Computed values

At the WC level, Pb2ZrTiO6 [I4mm] ((001) in-plane biaxial strain of +1.5%) shows a calculated smallest direct gap of 2.425 eV.
According to DFT (PBEsol), Zr3TiN2 [Pm] ((010) in-plane biaxial strain of +1.2%) has a density of states within about 0.4 eV of the Fermi level of 0.544 states/eV per atom, an energy relative to the unstrained cell of 4.988 meV/atom and a mean in-plane stress, positive in tension of 4.517 GPa.
In experiments on unstrained Bi2Se3 (Pnma), the volume is 28.11 Å³/atom (diffraction). At the GFN1-xTB (tight binding) level, Bi2Se3 [Pnma] ((100) in-plane biaxial strain of +2%) shows a volume of 25.7 Å³/atom.
According to r2SCAN meta-GGA, Sc [R-3m] ((0001) in-plane biaxial strain of +2%) has a density of states within about 0.2 eV of the Fermi level of 1.783 states/eV per atom and a mean Fermi velocity of 2.302 10⁵ m/s.
At the DFT (PBEsol) level, Li3Fe3TeO8 [R-3m] (uniaxial [0001] strain of +1.6%) shows a lattice constant a of 6.031 Å, a lattice constant c of 14.90 Å, a density of 4.713 g/cm³, a mean distance to the nearest neighbour of 2.032 Å, a shortest distance from Li to its first shell of neighbours of 2.167 Å and a longest distance from Li to its first shell of neighbours of 2.226 Å.
According to PBE0@PBE, a nanosheet of NbOBrI has a calculated smallest direct gap of 2.597 eV.
At the r2SCAN meta-GGA level, ScB5P [P4mm] (lattice fixed to that of SmB5P) shows a density of states within about 0.2 eV of the Fermi level of 0.383 states/eV per atom.
At the DFT-LDA level, GeTi3C3Sn [P3m1] shows a density of states within about 0.2 eV of the Fermi level of 0.595 states/eV per atom.
According to DFT (PBE), Mo4CoPtNi2 [P4/mmm] (remark: doubtful: it includes the strain energy of another functional's geometry) has an energy of formation of -0.06 eV/atom.
According to DFT (PBEsol), MnFe2Pd4Ni5 [P4mm] ((110) in-plane biaxial strain of -3.6%) has a strain normal to the (110) plane of 3.721 %.
According to DFT (PBE), CaPbTi2O5Se [Amm2] has a volume of 15.9 Å³/atom.
According to DFT (PBEsol), BaCaZr2O6 [P4/mmm] (on the lattice of BaSrZr2O6) has a bulk modulus of 156 GPa.
According to SCAN, SnCSi2O8 [C2] (remark: doubtful) has a hole mass (harmonic mean over directions) of 3.572 m_e.
At the DFT (PBEsol) level, Y2InGa3N6 [P31m] ((0001) in-plane biaxial strain of -2%) shows an energy relative to the unstrained cell of 7.675 meV/atom and a mean in-plane stress, positive in tension of -4.402 GPa.
According to r2SCAN meta-GGA, Nb2W2As3P5 [Cm] has a shortest distance from W to its first shell of neighbours of 2.492 Å and a longest distance from W to its first shell of neighbours of 2.966 Å.
At the DFT (PBEsol) level, Sr2TiN2Br2 [I4/mmm] (P = 15 GPa) shows a lattice constant a of 3.975 Å, a lattice constant c of 14.43 Å, a density of 5.985 g/cm³, a mean distance to the nearest neighbour of 2.327 Å, a shortest distance from Sr to its first shell of neighbours of 2.522 Å and a longest distance from Sr to its first shell of neighbours of 2.522 Å.
At the DFT-LDA level, Nb2S5 [I4/mmm] shows a density of states within about 0.2 eV of the Fermi level of 0.441 states/eV per atom.
At the PBE+D3(BJ) level, Al4PAs3 [Cm] shows a bulk modulus of 77 GPa.
According to r2SCAN meta-GGA, ScIn3O6 [Cm] has a mean distance from the In site to its first shell of neighbours of 2.164 Å.
According to r2SCAN meta-GGA, a nanosheet of W2MoS6 has a mean electron mass of 0.40 m_e.
At the SevenNet-l3i5 (machine-learned potential) level, AuCu3Sn4 [P2/m] (-1.5% uniaxial strain along [100]) shows an energy relative to the unstrained cell of 1.172 meV/atom and a uniaxial stress, positive in tension of -1.234 GPa.
According to HSE06 hybrid DFT, BaZrSi3O9 [P-6c2] (-1.5% biaxial strain in the (0001) plane) has a calculated smallest direct gap of 6.632 eV.
According to DFT (PBE), Fe12As3P4 [P-6] has a volume of 11.6 Å³/atom.
According to DFT-LDA, HfNb5CN5 [P3m1] (at 8 GPa) has a density of states within about 0.4 eV of the Fermi level of 0.402 states/eV per atom.